crystal; space group; system; method; volume [Å³/atom]; measured
Ra3Rh4Pb4; I4/mmm; -; DFT-PBE; 30.3; -
triclinic CsSb2Se4; P-1, No. 2; -; r2SCAN+rVV10; 31.1; -
half-Heusler YNiBi; F-43m; -; DFT-r2SCAN; 22.4; -
YPd2Cu2Ag; Imm2; -; DFT-r2SCAN; 16.2; -
hexagonal KZnP; P63/mmc, No. 194; -; r2SCAN+rVV10; 23.7; volume = 24.48 Å³/atom (diffraction)
hexagonal BaIn2As2; P63/mmc, No. 194; -; r2SCAN+rVV10; 29.9; -
Na2Yb3; P-3m1; no spin; r2SCAN+rVV10; 35.7; -
rhombohedral RhTeBr; R-3m, No. 166; -; vdW-DF-cx; 24.0; -
tetragonal K2Na5O2Cl3; I4/mmm, No. 139; -; DFT-r2SCAN; 20.9; -
Ge2OS; P-1; -; vdW-DF3-opt2; 19.2; -
rhombohedral CsPa2Sc2As5; R-3m, No. 166; -; DFT-PBE; 26.1; -
Sr2BiF; P21/c; -; DFT-r2SCAN; 31.3; -
ZnTiSb2O6; R3; -; r2SCAN+rVV10; 15.0; -
monoclinic Th4Co4Ge12H; Cm, No. 8; spin polarization neglected; DFT-r2SCAN; 17.5; -
Ba5Ni3Ga2O14; P-3m1; -; r2SCAN+U; 13.7; -
tetragonal ReRh2Pt; P4/mmm, No. 123; -; DFT-r2SCAN; 14.3; -